Within r2SCAN+D3(BJ), W2SSe3 (P3m1) (+0.75% uniaxial strain along [1-100]) is found to have a volume of 20 Å3/atom. Within DFT (PBE), CaZnRh4O8 (F-43m) is found to have a volume of 12 Å3/atom. Within PBE+D3(BJ), SnZrNb2S8 (P3m1) (-0.8% biaxial strain in the (0001) plane) is found to have a volume of 20 Å3/atom. Within r2SCAN meta-GGA, RbZn2BO3Cl2 (R32) is found to have a volume of 22 Å3/atom. GeSi4 (R3m) (-2% uniaxial strain along [0001]) was studied in GFN1-xTB (tight binding), where its volume equals 22 Å3/atom. GeSi2 (C2/m) was studied in TPSS, where its volume equals 21 Å3/atom. Within r2SCAN meta-GGA, Mg3SSe2 (I-4m2) is found to have a volume of 25 Å3/atom. InPN2 (P3m1) was studied in DFT (PBE), where its volume equals 14 Å3/atom. Within EAM (force field), Fe3Co4Pt5 (Pmmm) is found to have a volume of 13 Å3/atom. Within Tersoff (force field), GeSi3 (R3m) (+1% biaxial strain in the (0001) plane) is found to have a volume of 21 Å3/atom. Within r2SCAN meta-GGA, TaVMoO8 (Cm) (+2% uniaxial strain along [001]) is found to have a volume of 14 Å3/atom. Within PET-MAD-S 1.6 (machine-learned potential), K2WF4Cl2 (P4/mmm) (remark: doubtful: it relaxed to a cell whose proportions differ from the given one's by over 8%) is found to have a volume of 21 Å3/atom. Within Tersoff (force field), SiGe (P21/m) is found to have a volume of 21 Å3/atom. NbP (niobium phosphide) (I41md) (-2% biaxial strain in the (001) plane) was studied in r2SCAN meta-GGA, where its volume equals 16 Å3/atom. Pb2SnZrO6 (Fm-3m) was studied in DFT (PBE), where its volume equals 14 Å3/atom. Ti3NiSi4 (Pm) was studied in PET-MAD-S 1.6 (machine-learned potential), where its volume equals 14 Å3/atom. Mg2Zn3O5 (R3m) (at 2 GPa) was studied in DFT (PBE), where its volume equals 12 Å3/atom. Within MACE-MPA-0 (machine-learned potential), Pb2MnS3 (C2/m) (-0.8% biaxial strain in the (100) plane) is found to have a volume of 23 Å3/atom. Within PET-OMat-S (machine-learned potential), Chevrel-phase LiMo6Se8 (R-3) is found to have a volume of 21 Å3/atom. Within PBE+D3(BJ), rhombohedral antimony(III) selenide (R-3m) is found to have a volume of 26 Å3/atom. As measured, Sb2Se3 (Pnma) has a volume of 27.09 Å³/atom (diffraction). Within PET-OMat-S+D3(BJ) (machine-learned potential), W2MoSi6 (C222) is found to have a volume of 13 Å3/atom. Within DFT (PBE), GeSi5N8 (Pm) is found to have a volume of 11 Å3/atom. Within DFT (PBE), rock-salt rubidium hydride (+1.5% biaxial strain in the (001) plane) is found to have a volume of 28 Å3/atom. When unstrained RbH (Fm-3m) is measured, the volume is 27.35 Å³/atom (298 K, diffraction). Within PET-OMAD-S (machine-learned potential), Cd3BiSb (Cmme) is found to have a volume of 31 Å3/atom.